Simulation summary

Ti<sub>2</sub>MoCr in Cmmm, orthorhombic; r2SCAN meta-GGA; largest atomic moment 3.01 μB; magnetisation 0.00 T; size of the spin polarisation at Fermi level 0.00 %; lead of parallel spins over the best other order -334 meV per magnetic atom
ThMn2Ga2 in I4/mmm; r2SCAN meta-GGA; largest atomic moment 3.71 μB; magnetisation 0.00 T; size of the spin polarisation at Fermi level 0.00 %; lead of parallel spins over the best other order -161 meV per magnetic atom
rhombohedral perovskite lanthanum chromite; r2SCAN+U; largest atomic moment 2.37 μB; magnetisation 0.00 T; lead of parallel spins over the best other order -68 meV per magnetic atom; vs experiment: LaCrO3 (Pnma): ordered moment = 2.49 μB (powder, for Cr, neutron diffraction)
Y<sub>4</sub>AgGa<sub>3</sub> in P-1, triclinic; r2SCAN meta-GGA (remark: the magnetic order is undecided); largest atomic moment 0.12 μB; magnetisation 0.06 T; size of the spin polarisation at Fermi level 28 %
TiMnSi in Pnma, orthorhombic; r2SCAN meta-GGA; largest atomic moment 2.92 μB; size of the spin polarisation at Fermi level 0.00 %
CuFeO<sub>2</sub> (cuprous ferrite) in I2<sub>1</sub>3, cubic; HSE06 hybrid DFT; largest atomic moment 3.77 μB; magnetisation 0.00 T; lead of parallel spins over the best other order -162 meV per magnetic atom; vs experiment: CuFeO2 (delafosite, R-3m): ordered moment = 4.4 μB (for Fe); CuFeO2 (delafossite, rhombohedral, R-3m): saturation moment per atom = 1.25 μB (powder, in a saturating field, 8 K, pulsed-field magnetization)
Bi<sub>2</sub>FeO<sub>5</sub> in P2<sub>1</sub>, monoclinic; r2SCAN+U+rVV10; largest atomic moment 3.92 μB; lead of parallel spins over the best other order -123 meV per magnetic atom
BaRuI<sub>6</sub> in Pmma, orthorhombic; r2SCAN meta-GGA (remark: the magnetic order is undecided); largest atomic moment 0.79 μB; magnetisation 0.02 T; size of the spin polarisation at Fermi level 60 %; lead of parallel spins over the best other order 1 meV per magnetic atom
Y2Fe2GaGe2Si in P1; r2SCAN meta-GGA; largest atomic moment 2.66 μB; magnetisation 0.42 T; size of the spin polarisation at Fermi level 13 %; lead of parallel spins over the best other order 8 meV per magnetic atom
Sc<sub>3</sub>MgCo<sub>2</sub> in P4/mmm, tetragonal; r2SCAN meta-GGA; largest atomic moment 1.32 μB; magnetisation 0.11 T; size of the spin polarisation at Fermi level 86 %; lead of parallel spins over the best other order 12 meV per magnetic atom
CoHf<sub>2</sub>O<sub>5</sub> in Cc, monoclinic; r2SCAN+U; largest atomic moment 2.56 μB; magnetisation 0.00 T; lead of parallel spins over the best other order -5 meV per magnetic atom
V<sub>2</sub>MoO<sub>5</sub> in C2/c, monoclinic; r2SCAN+U; largest atomic moment 1.44 μB; magnetisation 0.82 T; size of the spin polarisation at Fermi level 100 %; lead of parallel spins over the best other order 22 meV per magnetic atom